DFT results

| Formula | Symmetry | System | Method | Remark | Result | expt. |
|---|---|---|---|---|---|---|
| ferberite (FeWO4) | - | +2.25% shear deformation between [100] and [010] | DFT (PBEsol) | - | net moment 0.67 μB per atom | - |
| 14H-SiC | - | +1.5% (10-10) biaxial strain, out-of-plane dimension fixed | r2SCAN meta-GGA | - | mean distance to the nearest neighbour 1.895 Å; shortest distance from C to its first shell of neighbours 1.894 Å; longest distance from C to its first shell of neighbours 1.919 Å | - |
| Cr6RuIrN2 | P4/mmm, no. 123 | +3% (001) biaxial strain | DFT-LDA | - | density of states within about 0.2 eV of the Fermi level 1.345 states/eV per atom | - |
| LiAsSe2 | R-3m, no. 166 | - | DFT (PBE) | - | mean electron mass 0.16 electron masses | - |
| ordered Si0.5Ge0.5 | P63/mmc, no. 194 | - | GFN1-xTB (tight binding) | - | volume 18.6 Å³ per atom | - |
| Tl3Mg | P63/mmc, no. 194 | - | DFT (PBEsol) | - | calculated band gap 0.00 eV | - |
| MoSSe | - | ultrathin sheet | GFN1-xTB (tight binding) | - | calculated smallest direct gap 1.366 eV | - |
| Ti6GaAlC2 | P4/mmm | on the lattice of Sc6GaAlC2 | DFT (PBEsol) | - | density of states within about 0.2 eV of the Fermi level 0.845 states/eV per atom | - |
| Na4SnO3 | Cc, no. 9 | -0.8% (100) biaxial strain | GLLB-SC | - | mean electron mass 1.41 electron masses | - |
| SnHfSiO6 | P2, no. 3 | under uniaxial strain of +2% in the [010] direction, other dimensions fixed | DFT (PBEsol) | - | calculated band gap 3.38 eV | - |
| Sn3ZnO4 | R3m, no. 160 | under 1 GPa | rev-vdW-DF2 | - | mean electron mass 0.65 electron masses | - |
| RbMg4LaAs4 | P2/m, no. 10 | - | MACE-MPA-0 (machine-learned potential) | - | volume 26.1 Å³ per atom | - |
| Ga3AlP3As | Cm, no. 8 | +1% (001) biaxial strain | r2SCAN meta-GGA | doubtful | mean electron mass 0.14 electron masses | - |
| wurtzite MgO | P63mc, no. 186 | - | DFT (PBE) | without LO-TO splitting | top optical phonon 516 cm⁻¹ | MgO (rocksalt, Fm-3m): highest zone-centre phonon = 396 cm⁻¹ (single crystal, 300 K, infrared spectroscopic ellipsometry) |
| NaAs | P212121, no. 19 | - | DFT (PBEsol) | - | volume 23.9 Å³ per atom | - |
| Ta3S2 | Aem2, no. 39 | - | CHGNet 0.3.0 (machine-learned potential) | - | volume 18.4 Å³ per atom | volume = 18.05 Å³/atom (diffraction) |